Relaxed structures from a DFT study of GaAs (F-43m) with Hf on 3.12% of the Ga sites (6.9×10²⁰ cm⁻³); periodic array of neutral dopants, at the undoped r2SCAN lattice

They can include metastable forms, forms that only their symmetry keeps from distorting, and reference structures, such as a clean host or a free molecule. Many lattices were held, and may come from another functional.

A doped cell (32 As, 31 Ga and 1 Hf atoms, net moment 0.9 μB), relaxed in r2SCAN on the undoped crystal's lattice:
64
Lattice="11.336 0 0 0 11.336 0 0 0 11.336" pbc="T T T"
Ga 8.478 2.857 0.01
Ga 0.001 5.667 0
Ga 2.863 8.474 0.01
Ga 5.669 11.334 0
As 7.084 1.413 1.42
As 4.261 4.257 1.417
As 9.922 4.251 1.419
As 1.415 7.083 1.418
As 7.076 7.075 1.416
As 4.254 9.92 1.419
As 1.483 1.477 1.482
As 9.855 9.854 1.483
Ga 5.671 2.832 2.832
Ga 2.833 5.666 2.83
Ga 8.503 5.666 2.831
Ga 5.667 8.5 2.832
Ga 2.866 0.002 2.868
Ga 0.003 2.859 2.865
Ga 0.001 8.473 2.868
Ga 8.473 11.331 2.869
As 7.084 4.252 4.246
As 4.253 7.079 4.245
As 4.269 1.424 4.269
As 9.918 1.417 4.255
As 1.426 4.262 4.266
As 9.913 7.069 4.267
As 1.421 9.917 4.255
As 7.071 9.908 4.268
Ga 2.838 2.835 5.675
Ga 8.5 2.836 5.659
Ga 0.001 5.664 5.666
Ga 5.669 5.667 5.667
Ga 2.839 8.496 5.659
Ga 8.501 8.497 5.675
Ga 0.001 11.335 5.667
Ga 5.671 11.334 5.665
As 1.42 1.416 7.08
As 7.069 1.425 7.065
As 4.253 4.253 7.087
As 9.913 4.263 7.068
As 1.424 7.067 7.065
As 7.085 7.081 7.087
As 4.271 9.91 7.063
As 9.918 9.917 7.08
Ga 8.472 0.003 8.466
Ga 5.666 2.832 8.501
Ga 0.001 2.86 8.468
Ga 2.832 5.665 8.503
Ga 8.505 5.667 8.502
Ga 0.002 8.473 8.467
Ga 5.672 8.501 8.5
Ga 2.867 11.329 8.465
As 4.254 1.412 9.915
As 9.856 1.477 9.852
As 1.415 4.25 9.916
As 7.078 4.257 9.914
As 4.263 7.073 9.915
As 9.924 7.083 9.916
As 1.487 9.852 9.85
As 7.083 9.921 9.914
Ga 2.861 2.857 11.322
Ga 5.67 5.664 11.334
Ga 8.477 8.476 11.322
Hf 0.003 11.332 11.334
